| Crystal | Space group | Case | Method | Volume [Å³/atom] | measured |
|---|---|---|---|---|---|
| Pb2GaSbO6 | P4/mmm | - | DFT (PBEsol) | 12.5 | - |
| Ruddlesden–Popper Sr3Ti2O7 | - | +1% equibiaxial strain in (001) | PET-OMAD-S (machine-learned potential) | 12.9 | unstrained Sr3Ti2O7 (I4/mmm): volume 12.92 Å³/atom (diffraction) |
| WSe3 | Pm-3m | - | RPBE | 31.7 | - |
| Ba3Al2TiO8 | Cm | -0.5% biaxial strain in the (001) plane | MACE-MPA-0 (machine-learned potential) | 15.5 | - |
| Ruddlesden-Popper Sr2TiO4 | - | +2% equibiaxial strain in (110) | DFT (PBEsol) | 13.8 | unstrained Sr2TiO4 (I4/mmm): volume 13.58 Å³/atom (diffraction) |
| In6P5Sb | Cm | [100] axis strained uniaxially by -1% | GFN1-xTB (tight binding) | 27.6 | - |
| ZnO | P6_3mc | - | DFT (PBE) | 12.3 | - |
| Si5C | P3m1 | - | DFT (PBE) | 16.9 | - |
| CoAgZn2 | P4/mmm | -1% equibiaxial strain in (001) | PW91 | 13.8 | - |
| 3C-SiC | F-43m | -1% biaxial strain in the (001) plane | MACE-MPA-0+D3(BJ) (machine-learned potential) | 10.2 | unstrained SiC (F-43m): volume 10.35 Å³/atom (diffraction) |
| L12 YIn3 | - | - | vdW-DF-cx | 24.2 | volume 24.33 Å³/atom (diffraction) |
| ordered ZnS0.5Se0.5 | R3m | - | SevenNet-l3i5 (machine-learned potential) | 21.9 | - |
| InS | P63/mmc | - | vdW-DF-cx | 26.4 | InS (Pnnm): volume 23.29 Å³/atom (diffraction) |
| Pb2HfSnSe6 | P4/mmm | at 2.5 GPa | DFT (PBE) | 28.2 | - |
| SnSi2CGe2 | Imm2 | +3.6% equibiaxial strain in (100) | MACE-MPA-0 (machine-learned potential) | 20.3 | - |
| ordered PbS0.375Se0.625 | P2/m | - | r2SCAN meta-GGA | 28.4 | - |
| W | Im-3m | -0.5% equibiaxial strain in (110) | EAM (force field) | 15.4 | unstrained W (Im-3m): volume 15.85 Å³/atom (298 K, diffraction) |
| ordered IrNi3Ge0.5Si3.5 | Pm | -1% equibiaxial strain in (001) | SevenNet-l3i5 (machine-learned potential) | 12.9 | - |
| ordered InP0.75As0.25 | Cm | - | DFT (PBEsol) | 26.1 | - |
| BaTiS3 | Pm-3m | - | DFT (PBEsol) | 21.7 | BaTiS3 (P63/mmc): volume 22.92 Å³/atom (diffraction) |
| vacancy-ordered double perovskite Rb2SnBr6 | Fm-3m | -1.5% biaxial strain in the (110) plane | DFT (PBEsol) | 32.7 | - |
| rock-salt ZrN | Fm-3m | +0.8% equibiaxial strain in (001) | PET-OMAD-S (machine-learned potential) | 11.9 | unstrained ZrN (Fm-3m): volume 11.99 Å³/atom (diffraction) |
| PdPtI4 | Pc | - | MACE-MPA-0 (machine-learned potential) | 36.0 | - |
| SnGe2SiO8 | C2/m | +1.5% biaxial strain in the (001) plane | MACE-MPA-0 (machine-learned potential) | 10.1 | - |